DFT results

At the PBE level, CsPbBrCl2 [P4/mmm, #123] shows a theoretical density of 4.130 g/cm³, a ⟨d_NN⟩ of 3.129 Å, an a-axis lattice constant of 5.724 Å, a unit cell dimension c of 6.024 Å, an avg. distance from Br to its 2 NNs of 3.012 Å and an avg. distance from Cl to its 2 NNs of 2.862 Å.
According to PBE, ordered Sc0.75In0.25N [C2/m, #12] (remark: doubtful: it includes the strain energy of another functional's geometry) has a ΔH_f of -1.38 eV/atom.
According to r2SCAN, a (11-20)-oriented Ni2AsBi surface [P-6m2, #187] (d_slab = 7.6 Å) has an electron work function of 4.63 eV.
According to HSE06, a 2D form of Sc2Ge2Se5 [P-3m1, #164] (2L) has a conduction band minimum below the vacuum level of 4.72 eV.
According to PBEsol, a (010)-oriented SrTaNO2 surface [Pmc2_1, #26] (d_slab = 17.2 Å) has a valence band maximum below the vacuum level of 5.56 eV.
At the LDA level, AgCrSTe [Cm, #8] shows a volume of 19.9 A^3/atom.
At the PET-OMat-S+D3(BJ) (machine-learned potential) level, Bi2Sb4Se3Te6 [C2/m, #12] shows a ΔH_f of -0.23 eV/atom.
At the MACE-MPA-0 (machine-learned potential) level, a (110)-oriented CoAgAl2 surface [P4mm, #99] (d_slab = 4.5 Å) shows a surface formation energy of 1.03 J m-2.
According to PBE, a neutral molybdenum-on-chromium antisite defect in CrMoCN [Pmm2, #25] (32-atom simulation cell) has a DOS near E_F (about ±0.4 eV) of 0.437 states/eV per atom, a spin polarization P close to the Fermi level of 3.35 % and a largest atomic spin magnetic moment of 0.140 Bohr magnetons.
At the PW91 level, a (110)-oriented ordered MnGa0.5Al0.5 surface [Pmmm, #47] (d_slab = 6.5 Å) (remark: doubtful: it includes the strain energy of another functional's geometry) shows a surface formation energy of 1.52 J m-2.
According to PBE, a (100)-oriented silver(I) sulfide surface [Cmcm, #63] (d_slab = 6.9 Å) has a calculated minimum vertical band gap of 1.767 eV. Experimentally, bulk Ag2S (P21/c) has a band gap of 1.1 eV.
At the r2SCAN level, MgZn5S2Se3Te [Pm] shows a ΔH_f of -0.90 eV/atom.
According to PBEsol, Br substituting for I (3-fold site) in Cr5P4I4 [P3m1] (1 in 8) has a DOS near E_F (about ±0.4 eV) of 0.337 states/eV per atom, a spin polarization P close to the Fermi level of 30.21 %, a cell spin magnetic moment of 25.07 Bohr magnetons and a largest atomic spin magnetic moment of 2.488 Bohr magnetons.
At the r2SCAN level, Sn substituting for Si in PdSi [P213] (1 in 16) shows an a-axis lattice constant of 4.881 Å, a ⟨d⟩ from the doped site to its 13 NNs of 2.905 Å and a volumetric strain based on volume per atom of 2.265 %.
At the PBE level, a (010)-oriented Ta2GeTe surface [Imm2, #44] (d_slab = 7.2 Å) (remark: doubtful: it includes the strain energy of another functional's geometry) shows a surface formation energy of 1.68 J m-2.
According to MS2, CoAgCuPd [P3m1] has a magnetic moment of 0.52 μ_B/atom.
At the PBEsol level, TlScF4 [P4/mmm, #123] shows a highest Γ-point phonon frequency of the simulation cell of 637.3 cm^-1.
According to PBE+D3(BJ), a 2D form of ordered W0.5Mo0.5S2 [Cm, #8] (2L) (remark: doubtful) has a valence band maximum below the vacuum level of 5.28 eV.
At the PET-OMAD-S+D3(BJ) (machine-learned potential) level, Sb2STe2 [R3m, #160] shows a C44 of 38.26 GPa and a polycrystalline Poisson's ratio ν (Hill average) of 0.321.
According to PBE, a (100)-oriented TiWNi4 surface [C2/m, #12] (d_slab = 15.7 Å) has a ⟨d_NN⟩ of 2.544 Å, a slab thickness between the outermost nuclei of 14.30 Å and a min. internuclear distance of 2.533 Å.
According to PBE, the (100) surface of FeCoAs2 [Pmn21] (5.1 Å film) (remark: doubtful: it includes the strain energy of another functional's geometry) has a surface formation energy of 1.97 J m-2.
At the MEAM (force field) level, Fe2Co3Mn3 [Pmmm] shows a volume of 11.6 A^3/atom.
At the r2SCAN level, ordered In0.5Ga0.5As0.5Sb0.5 [P3m1, #156] (biaxially strained by +0.5% in the ordered crystal's own (0001) plane) shows a DOS near E_F (about ±0.4 eV) of 0.098 states/eV per atom.
According to PBEsol, ordered W0.4Mo0.6N [P-6m2, #187] has an a-axis lattice constant of 2.845 Å and a unit cell dimension c of 14.26 Å.
At the PET-MAD-S 1.6 (machine-learned potential) level, NaLi5Cl4Br2 [C2/m, #12] shows a K_0 of 30 GPa.
According to r2SCAN, Ti2WSi5Ge [C2, #5] has a ΔH_f of -0.41 eV/atom.
At the PBE level, a neutral silicon vacancy defect (site 3 of 4) in ordered Sn0.2Si0.8C [P3m1, #156] (30-atom simulation cell) (remark: doubtful: the moment doesn't fit the electron count, so bands are partly filled on this k-mesh) shows a calculated maximum gap around the Fermi energy of 0.499 eV and a calculated HOMO-LUMO gap of 0.000 eV.
According to r2SCAN+rVV10, ordered Al0.5In1.5PO5 [P1, #1] (remark: doubtful: it includes the strain energy of another functional's geometry) has a ΔH_f of -2.32 eV/atom.
At the r2SCAN+D4 level, S substituting for P (site 3 of 4) in Ga3Al2NP4 [R3m] (25% S) shows a calculated HOMO-LUMO gap of 0.000 eV.
At the PBEsol level, a neutral nitrogen vacancy defect (next to 1 Al and 3 B) in AlBN2 [P3m1, #156] (36-atom simulation cell) (remark: doubtful: the moment doesn't fit the electron count, so bands are partly filled on this k-mesh) shows a cell spin magnetic moment of 0.874 Bohr magnetons and a largest atomic spin magnetic moment of 0.094 Bohr magnetons.
According to r2SCAN+D3(BJ), MnS2 [P-1] has a volume of 16.0 A^3/atom. As measured, MnS2 (Pa-3) has a volume of 18.76 Å³/atom (diffraction).
According to PBEsol, Al substituting for Si in CePd2Si2 [I4/mmm] (under -1.6% of biaxial strain in the (001) plane, 1 in 10) has a substitutional energy of 0.67 eV.